Calculated properties

| Compound | Symmetry | Case | lab value | Method | Remark | Volume [Å³ per atom] |
|---|---|---|---|---|---|---|
| Bi3SbSe2Te4 | #160 | +0.75% strain applied along the [1-100] axis | - | PET-OMat-S+D3(BJ) (machine-learned potential) | - | 31.6 |
| Bi2OS2 | #12 | - | - | rVV10 | - | 24.0 |
| sphalerite (SZn) | - | (111) in-plane biaxial strain of -1% | unstrained SZn (F-43m): volume 19.78 Å³/atom (diffraction) | Stillinger-Weber (force field) | - | 19.6 |
| Br4K2Pb | #12 | - | - | DFT (PBEsol) | - | 35.1 |
| Cd5HgSe2Te4 | #156 | - | - | DFT (PBEsol) | - | 32.2 |
| Al2Ni | #71 | - | - | HSE06 hybrid DFT | - | 14.3 |
| LuTi2AlGa3 | Fmm2 | - | - | PET-OMAD-S (machine-learned potential) | - | 16.9 |
| Nb2NiPt | #123 | - | - | DFT (PBEsol) | - | 14.9 |
| As2Li3Sc | #164 | - | - | DFT (PBEsol) | - | 15.5 |
| ordered HfS1.5Te0.5 | #156 | - | - | vdW-DF-C09 | - | 22.9 |
| Nb4NiRu5Ti2 | #139 | - | - | DFT (PBEsol) | - | 14.8 |
| L10 IrMn | #123 | - | volume 13.53 Å³/atom (diffraction) | DFT (PBEsol) | - | 12.6 |
| V2SiMoC4 | P3m1 | -1.5% biaxial strain in the (0001) plane | - | SCAN+rVV10 | - | 11.2 |
| Ga3AlN2P2 | P3m1 | -0.75% uniaxial strain along [11-20] | - | PET-OMat-S (machine-learned potential) | - | 16.0 |
| InAlN2 | R-3m | - | - | r2SCAN-L | - | 10.5 |
| CaLa2CrO6 | R-3 | - | - | DFT (PBEsol) | - | 12.9 |
| Cr3N | #182 | - | - | MS-B86bl | - | 10.0 |
| CdN6 | #5 | - | - | DFT (PBEsol) | doubtful: two programs disagree under PBEsol | 14.6 |
| ordered Sn0.25Si0.75 | #63 | (100) in-plane biaxial strain of -0.75% | - | DFT (PBEsol) | - | 22.9 |
| BGa4P5 | #119 | - | - | GFN1-xTB (tight binding) | - | 20.3 |
| AlGaNP | #156 | - | - | PET-OMAD-S (machine-learned potential) | - | 15.1 |
| AlCuNiZr | #216 | - | - | EAM (force field) | - | 15.0 |
| Co2AuIn | P4/mmm | - | - | MACE-MPA-0 (machine-learned potential) | - | 15.0 |
| Al2As4In3Sb | #160 | - | - | TM | - | 26.9 |